DFT (PBEsol) predicts that TiO2-II (+1.2% uniaxial strain parallel to [010]) has a computed band-gap energy of 2.64 eV. Measurements on TiO2 (Pbcn) find a band gap of 3.18 eV (powder, nanostructure, valence-loss EELS and UV-VIS diffuse reflectance).
LMBJ predicts that ZnAlPSe (R3m) has a computed band-gap energy of 3.00 eV.
r²SCAN+D3(BJ) gives HfSn2Se6 (R-3) (+2.4% uniaxial strain parallel to [11-20]) a computed band-gap energy of 0.27 eV.
DFT (PBEsol) predicts that Ti5Pt (Cmmm) has a computed band-gap energy of 0.00 eV.
DFT-LDA predicts that HfTaNb4N6 (P-6m2) has a computed band-gap energy of 0.00 eV.
DFT (PBEsol) gives Y3AgZn3Si2 (P-62m) a computed band-gap energy of 0.00 eV.
B3LYP predicts that antiperovskite Ca3NBi (Pm-3m) has a computed band-gap energy of 1.59 eV.
DD-r²SCANH predicts that Ba2SrCaTe4 (P2/m) has a computed band-gap energy of 2.82 eV.
N12 gives Ga4Al3P3Sb4 (R3m) (strained +4.5% in shear between [0001] and [1-100]) a computed band-gap energy of 0.00 eV.
AM05 gives NbNi2Al (P4/mmm) (in the unit cell of NbPd2Al) a computed band-gap energy of 0.00 eV. When unstrained NbNi2Al (Fm-3m) is measured, the band gap is 0 eV (a metal, no gap).
HSE06 hybrid DFT predicts that SrCaNBr (R-3m) has a computed band-gap energy of 3.23 eV.
HSE06 hybrid DFT predicts that CaLa2Pt3 (P4/mmm) has a computed band-gap energy of 0.00 eV.
HSE06 hybrid DFT predicts that WRuAl (P3_112) (in the unit cell of WCuAl) has a computed band-gap energy of 0.00 eV.
MVS gives Ba2PdLi (R3m) (in the unit cell of Ba2NiLi) a computed band-gap energy of 0.00 eV.
HSE06 hybrid DFT gives LaNiO2 (P4/mmm) (under biaxial strain of -1% in the (100) plane) a computed band-gap energy of 0.00 eV.
WC predicts that BaAu2In2 (I4/mmm) has a computed band-gap energy of 0.00 eV.
HSE06 hybrid DFT gives Ga2TeSe (R-3m) a computed band-gap energy of 0.00 eV. Measurements on GaTe0.5Se0.5 (alloy, monoclinic, C2/m) find a band gap of 1.8 eV (nanostructure, photoluminescence).
HSE06 hybrid DFT gives WO3 (P4/nmm) (+1.5% shear strain between [001] and [110]) a computed band-gap energy of 1.76 eV. As measured, WO3 (P21/c) has a band gap of 2.7 eV (n-type).
vdW-DF-cx predicts that PtSSe (C2/m) ((100) biaxial strain, ε∥ = +2.4%, ε⊥ = 0) has a computed band-gap energy of 0.47 eV.
r2SCAN meta-GGA gives cubic double perovskite Sr2AlTaO6 (under biaxial strain of +2% in the (110) plane) a computed band-gap energy of 3.98 eV.
EV93 gives Ag3As11 (Cm) (under biaxial strain of +1% in the (001) plane) a computed band-gap energy of 0.61 eV.
HSE06 hybrid DFT gives HfHgCu4 (F-43m) a computed band-gap energy of 0.00 eV.
r2SCAN meta-GGA predicts that Cd5SnS4Te2 (P3m1) (in the unit cell of Cd5ZnS4Te2) has a computed band-gap energy of 0.61 eV.
HSEsol gives Co2RhNi3Mg6 (Immm) a computed band-gap energy of 0.00 eV.